Q: What does LDA give for GaScN2 in P4/mmm?
A: The E_form is -1.29 eV atom⁻¹.

Q: What does PBE give for SnSiGe2O8 in P-1?
A: The volume per atom is 10.0 Å³ per atom.

Q: What does LDA give for PbMgS2 in P-6m2, no. 187 (remark: doubtful)?
A: The average DOS within approximately ±0.2 eV of the Fermi level is 0.147 states/eV per atom.

Q: What does PBEsol give for body-centered tetragonal indium?
A: The volume per atom is 25.6 Å³ per atom.
When In (I4/mmm) is measured, the volume is 25.49 Å³/atom (diffraction).

Task: estimate the PBE result for La5YO9 in P3m1 (remark: doubtful).
Answer: me* 1.94 m_0

Task: estimate the PBEsol result for SrMg2N2 in P4mm, no. 99 ([100] axis strained uniaxially by -0.5%) (remark: without LO-TO splitting).
Answer: maximum zone-center phonon frequency (no LO-TO splitting) 622 cm⁻¹

Task: estimate the PBEsol result for GeTiO4 in F-43m.
Answer: volume per atom 23.0 Å³ per atom

Task: estimate the AM05 result for a two-dimensional crystal of Nb2ReS6.
Answer: average DOS within approximately ±0.2 eV of the Fermi level 0.382 states/eV per atom